AgNiMnO4 (Imma) was studied in r2SCAN, where its largest spin moment on one atom equals 3.010 μB.

Within PBEsol+U, CoPtF4 (Cmmm) (on the lattice of CoNiF4) (remark: doubtful: the run may have ended in a false, metastable or unconverged electronic or spin state) is found to have a largest spin moment on one atom of 2.686 μB.

RbMn3NbO9 (Pmn2_1) was studied in PBE+U, where its largest spin moment on one atom equals 3.390 μB.

CuFeSiO4 (Pnma) was studied in PBE+U, where its largest spin moment on one atom equals 3.740 μB.

HfVO4 (P-4m2) was studied in HSE06, where its largest spin moment on one atom equals 0.835 μB.

Within PBE+U, Tl2FeF5 (C2/c) is found to have a largest spin moment on one atom of 4.410 μB.

Na2LiCr6O13 (C2/m) was studied in r2SCAN, where its largest spin moment on one atom equals 2.500 μB.

HfTiV2O8 (C222) was studied in PBEsol, where its largest spin moment on one atom equals 0.764 μB.

Mn2PCl (P4mm) was studied in vdW-DF-cx, where its largest spin moment on one atom equals 3.575 μB.

BaSr2VO5 (I4/mcm) was studied in r2SCAN, where its largest spin moment on one atom equals 0.920 μB.

Within r2SCAN, Mn2SbNbO6 (Cmcm) is found to have a largest spin moment on one atom of 4.500 μB.

CaNi2SiO6 (Cc) was studied in PBE+U, where its largest spin moment on one atom equals 1.970 μB.

MnCo3Ge2 (Pnma) was studied in PBE, where its largest spin moment on one atom equals 3.150 μB.

Within PBE, Ba2TiRuO6 (P4/mmm) (pressure: 6 GPa) (remark: doubtful) is found to have a largest spin moment on one atom of 0.421 μB.

Within rVV10, CdCl2-type cobalt(II) chloride (R-3m) (uniaxial strain ε = +0.8% along [11-20]) is found to have a largest spin moment on one atom of 2.505 μB, an energy relative to the unstrained cell of 0.226 meV/atom and a uniaxial stress, positive in tension of 0.427 GPa. In the lab, unstrained CoCl2 (rhombohedral, R-3m) shows an ordered moment of 3.1 μB (for Co, neutron diffraction).

Within PBE, HfCoSi (Pnma) is found to have a largest spin moment on one atom of 0.000 μB.

Within PBE, Na3CoO3 (I-43m) is found to have a largest spin moment on one atom of 2.669 μB.

Li6FeB4O10 (P-1) was studied in r2SCAN, where its largest spin moment on one atom equals 3.650 μB.

Within HSE06, cubic SrRuO3 (Pm-3m) (at 2.5 GPa) is found to have a largest spin moment on one atom of 1.107 μB. Experiment gives SrRuO3 (Pnma) at ambient pressure an ordered moment of 1.4 μB (for Ru, neutron powder diffraction).

Zn2V2Nb2O9 (P-3c1) was studied in r2SCAN, where its largest spin moment on one atom equals 2.440 μB.

Within PBE+U, CsNaNiO2 (C2/m) is found to have a largest spin moment on one atom of 1.600 μB.

Within PBE, Sc2TiBiO6 (R3) ((11-20) plane strained biaxially by +2.4%) is found to have a largest spin moment on one atom of 0.921 μB.

Within PBEsol+U, NiAlF5 (C2/m) ((001) plane strained biaxially by +0.8%) is found to have a largest spin moment on one atom of 1.811 μB, an energy relative to the unstrained cell of 1.288 meV/atom and a mean in-plane stress, positive in tension of 2.213 GPa.

Within PBE+U, CsCoGaF6 (Imma) is found to have a largest spin moment on one atom of 2.790 μB.